Debye temperature: theory against experiment

CsCl-type ScRh. Measurements give 409 K (CsCl type, calorimetric, extrapolated to 0 K). Calculations give 391.1 K with PET-OMat-S (machine-learned potential), 364.1 K with LDA, 367.5 K with r²SCAN, 367.7 K with GGA-PBEsol and 340.1 K with PET-OMAD-S (machine-learned potential).

antiperovskite CdCNi3 (Pm-3m). Experiment gives 352 K (calorimetric, specific heat). Calculations give 433 K with PET-OMAD-S (machine-learned potential) and 422.2 K with GGA-PBEsol.

2H-NbS2. Experiment gives 259 K (2H, calorimetric, heat capacity). Calculations give 333 K with r2SCAN+rVV10.

AlTi4N3 (P63/mmc). Experiment gives 506 °C, or 779 K (calorimetric, adiabatic calorimetry). Calculations give 855 K with r²SCAN.

Rh2Ga9 (Pc). Experiment gives 324 K (Rh2Ga9 type). Calculations give 342 K with r²SCAN.

SrPd2P2 (I4/mmm). Experiment gives 302 K (single crystal, calorimetric, relaxation calorimetry). Calculations give 366.8 K with GGA-PBEsol, 357 K with r²SCAN and 355.7 K with PET-OMAD-S (machine-learned potential).

hexagonal WC. Measurements give 493 K (hexagonal, calorimetric, computed per mole of metal atoms only, low-temperature specific heat), 617 K (from elastic constants, per gram-atom of alloy), 621 K (calorimetric, per gram-atom of alloy, low-temperature heat capacity) and 453 K. Calculations give 656.6 K with r²SCAN, 686 K with PBE0, 660 K with LDA, 692 K with r2SCAN0, 655.1 K with GGA-PBEsol, 697 K with HSE06+D3, 660 K with LAK and 638 K with GGA-PBE.

GdAl2 (Fd-3m). In the lab it is 406 K (from elastic constants, from measured elastic constants). Calculations give 415 K with r²SCAN.

NiAs-type MnBi. In the lab it is 145 K (LTP (low-temperature phase), NiAs type, calorimetric). Calculations give 195 K with r²SCAN.

AuBe5-type ZrNi5. Experiment gives 485 K (AuBe5 type). Calculations give 481 K with GGA-PBEsol, 494 K with r2SCANh, 446 K with BEEF-vdW, 491 K with r2SCAN+D3, 486 K with r2SCAN+D4, 480 K with PBE+D3, 489 K with LDA and 483 K with r²SCAN.

NaCu3Ru4O12 (Im-3). Measurements give 529 K (polycrystal, calorimetric, T³ term of the heat capacity). Calculations give 610 K with r²SCAN.

stannite Cu2ZnGeSe4 (I-42m). In the lab it is 260 K (polycrystal, from elastic constants, from ultrasonic pulse-echo speeds of sound). Calculations give 277.9 K with r²SCAN, 244.8 K with PBE+D3, 270 K with GGA-PBEsol and 260.1 K with PET-OMAD-S (machine-learned potential).